Simulation summary

| formula | symmetry | system | theory | remark | result | observed |
|---|---|---|---|---|---|---|
| TaW2 | I4/mmm | - | GGA-PBE | - | (ρλ)_ab 9.621 10⁻¹⁶ Ω m²; c-axis resistivity–mean free path product 11.37 10⁻¹⁶ Ω m² | - |
| Ag2NiSn | Pmmn | at 5 GPa | GGA-PBEsol | - | cell parameter a 4.502 Å; unit-cell edge length b 5.444 Å; unit-cell edge length c 5.076 Å; theoretical density 10.49 g cm⁻³; mean NN distance 2.690 Å; shortest center-to-vertex distance in the Ni coordination polyhedron 2.665 Å | - |
| rock-salt AgBr | - | - | LDA | - | atomic volume 22 A^3/atom | volume 24.04 Å³/atom (diffraction) |
| MgS | P63mc, #186 | - | GGA-PBEsol | - | lowest Γ-point phonon frequency excluding acoustic modes (imaginary reported as negative) 59.66 cm-1; mean electronic dielectric constant ε∞ 4.117; zero-frequency electronic refractive index (directional average) 2.029; linear birefringence (e-ray index minus o-ray index) 0.013 | MgS (halite structure, Fm-3m): refractive index 2.27 (at 589 nm); MgS (rock-salt, Fm-3m): electronic permittivity 5.11 |
| Bi2O3 | Fd-3m, #227 | ε_biax = +0.5% in the (111) plane | r2SCAN+D3(BJ) | - | cell parameter a 11.21 Å; theoretical density 8.790 g cm⁻³; mean NN distance 2.116 Å; shortest center-to-vertex distance in the O coordination polyhedron 2.116 Å; longest center-to-vertex distance in the O coordination polyhedron 2.117 Å; strain along the (111) plane normal -0.324 % | unstrained Bi2O3 (P21/c): density 9.33 g/cm³ (296.45 K) |
| Zr2AgC | P63/mmc, #194 | in the unit cell of Zr2InC | r²SCAN | - | mean NN distance 2.530 Å; avg. NN distance at the Ag site (12 neighbors) 3.259 Å | - |
| ordered BaZr0.5Ti0.5O3 | P4mm, #99 | ε_biax = -3% in the (110) plane | GGA-PBEsol | - | strain along the (110) plane normal 1.969 % | - |
| ScAsO4 | I-4, #82 | in the unit cell of ScPO4 | revPBE+D3(BJ)-ATM | doubtful | hole effective mass (harmonic mean over directions) 6.606 mₑ | - |
| In2Al2S5O | C2, #5 | +2% [100] uniaxial strain, lateral dimensions fixed | r²SCAN | - | theoretical bandgap 1.1 eV | - |
| hexagonal close-packed Tm | - | uniaxial strain ∥ [11-20]: -3% | GGA-PBEsol | - | net magnetic moment μ 1.1 μB per atom | unstrained Tm (P63/mmc): saturation moment per atom 7.14 μB |
| ordered In0.5Ga0.5S | P-3m1, #164 | ε_biax = +1.5% in the (0001) plane | PBE+D3(BJ) | without LO-TO splitting | top zone-centre optical mode 314 cm-1 | - |
| Ti2TaWCo8 | R3m, #160 | - | GGA-PBE | - | atomic volume 12 A^3/atom | - |